Computed values

Crystal	Space group	System	Theory	Remark	Result	lab value
BaAl2	P4/nmm	-	DFT (r2SCAN)	-	density of states within about 0.2 eV of the Fermi level 0.250 states/eV per atom	-
ordered AlAs0.25Sb0.75	I-42m	-	revPBE	-	electron effective mass 0.19 m_e	-
In2AlN3	P-3m1	-	DFT (PBEsol)	-	calculated band gap 0.9 eV	-
In2Al2N3P	Pm	-	WC	doubtful: it includes the strain energy of another functional's geometry	formation energy -0.3 eV/atom	-
HfTiSn3S5Se5	P3m1	(0001) plane strained biaxially by -0.75%	PBE+D3(BJ)	doubtful: the gap is so narrow that the bands may be crossed or inverted	calculated band gap 0.0 eV	-
matlockite-type SrFCl	P4/nmm	ε_[100] = +1.5%, uniaxial	PBE0@PBE	-	calculated smallest direct gap 8.122 eV	-
wurtzite GaN	P63mc	+2% strain along [1-100], no Poisson relaxation	DFT (PBEsol)	without LO-TO splitting	highest zone-center phonon 663 cm-1	unstrained GaN (P63mc): highest zone-centre phonon 692 cm⁻¹ (300 K, inelastic x-ray scattering)
PtNi5	P2/m	+2.25% uniaxial strain along [010], other dimensions held	DFT (PBE)	-	calculated band gap 0.0 eV	-
Zn2CrGe2	Imm2	-	DFT (PBEsol)	-	density 6.762 g/cm³; mean distance to the nearest neighbour 2.431 Å; lattice constant a 4.071 Å; lattice constant b 5.537 Å; lattice constant c 7.148 Å; mean distance from the Zn site to its 8 nearest neighbours 2.612 Å	-
LiInPCl	R3m	pressure: 2 GPa	PBE+D3	-	volume 21 Å³/atom	-
PbGe7	P3m1	-	MACE-MPA-0 (machine-learned potential)	without LO-TO splitting	highest zone-center phonon 259 cm-1	-
CoNiAl	I4mm	-	PET-OMat-S (machine-learned potential)	without LO-TO splitting	highest zone-center phonon 325 cm-1	-
Ge3C	P3m1	-	DFT (LDA)	without LO-TO splitting	highest zone-center phonon 627 cm-1	-
Ga6AlP4As3	R3m	-	DFT (PBEsol)	-	electron effective mass 0.10 m_e	-
VFe	Pm-3m	-	DFT (PBEsol)	-	elastic Debye temperature 421.1 K	-
ScCu2GaO4	P-3m1	fixed ScCu2InO4 cell	DFT (PBE)	without LO-TO splitting	highest zone-center phonon 643 cm-1	-
MoSeTe	P63mc	-	rev-vdW-DF2	-	volume 23 Å³/atom	-
YTiO3	Pm-3m	-	DFT (PBE)	-	density of states within about 0.2 eV of the Fermi level 0.393 states/eV per atom; shear modulus (Hill average) 57.43 GPa; Young's modulus (Hill average) 156.4 GPa; elastic constant C11 337.8 GPa; elastic constant C12 114.5 GPa; elastic constant C44 35.55 GPa	-
monoclinic MgWO4	-	(100) plane strained biaxially by -0.8%	DFT (r2SCAN)	-	volume 11 Å³/atom	unstrained MgWO4 (P2/c): volume 11.00 Å³/atom (diffraction)
stishovite (SiO2)	-	-	DFT (PBE)	-	density 4.133 g/cm³; mean distance to the nearest neighbour 1.775 Å; lattice constant a 4.234 Å; lattice constant c 2.693 Å; mean distance from the Si site to its 2 nearest neighbours 1.775 Å	density 4.28 g/cm³ (stishovite, 298 K, crystallographic), a = 4.179, c = 2.665 Å (powder)
TaMoCo3Ni3	Pm	-	EAM (force field)	-	shear modulus (Hill average) 45.08 GPa; Young's modulus (Hill average) 121.6 GPa; Poisson's ratio (Hill average) 0.349; longitudinal speed of sound in a polycrystal 4.242 km/s; transverse speed of sound in a polycrystal 2.043 km/s; elastic Debye temperature 297.8 K	-
ordered AgAl0.5Ga0.5S2	I-4	-	DFT (r2SCAN)	-	hole mass (harmonic mean over directions) 0.759 m_e	-
InScSTe2	-	2D sheet, in-plane εxx = εyy = -2%	DFT (LDA)	-	lowest optical phonon at the zone centre (negative if imaginary) 21.17 cm⁻¹	-
MoWSSe3	P3m1	-3% uniaxial strain along [0001]	rev-vdW-DF2	-	lattice constant a 3.275 Å; lattice constant c 12.49 Å; density 7.857 g/cm³; mean distance to the nearest neighbour 2.499 Å; shortest distance from Se to its first shell of neighbours 2.537 Å; longest distance from Se to its first shell of neighbours 2.539 Å	-
3R-WS2	R3m	-0.75% biaxial strain in the (0001) plane	PBEsol+D3(BJ)	-	hole mass (harmonic mean over directions) 0.567 m_e; energy relative to the unstrained cell 1.914 meV/atom; mean in-plane stress, positive in tension -2.519 GPa	WS2 (single layer, P63/mmc): hole mass 0.4 m_e (monolayer, film, 110 K, ARPES)
NaKHgTe2	P-4m2	-	PET-OMAD-S (machine-learned potential)	-	lowest optical phonon at the zone centre (negative if imaginary) 22.68 cm⁻¹	-
Bi2RuFeO6	R3	-	DFT (PBE)	-	magnetic moment 0.4 μB/atom	-
zinc-blende BP	F-43m	-	DFT (PBE)	-	electron effective mass 0.30 m_e	electron mass 0.67 m_e (zincblende, 300 K)
ThY	Pm-3m	-	DFT (PBEsol)	-	density of states within about 0.2 eV of the Fermi level 1.564 states/eV per atom; mean Fermi velocity 3.502 10⁵ m/s	-
TiMo2SnSe8	C2/m	fixed TiMo2SnS8 cell	DFT (PBEsol)	-	mean distance to the nearest neighbour 2.509 Å; mean distance from the Se site to its 3 nearest neighbours 2.538 Å	-
In3V3N8	Pm	(001) plane strained biaxially by +2.4%	DFT (PBE)	-	volume 15 Å³/atom	-
HfSiO4	F-43m	(111) plane strained biaxially by +2%	CHGNet 0.3.0 (machine-learned potential)	-	energy relative to the unstrained cell 5.706 meV/atom; mean in-plane stress, positive in tension 2.019 GPa	-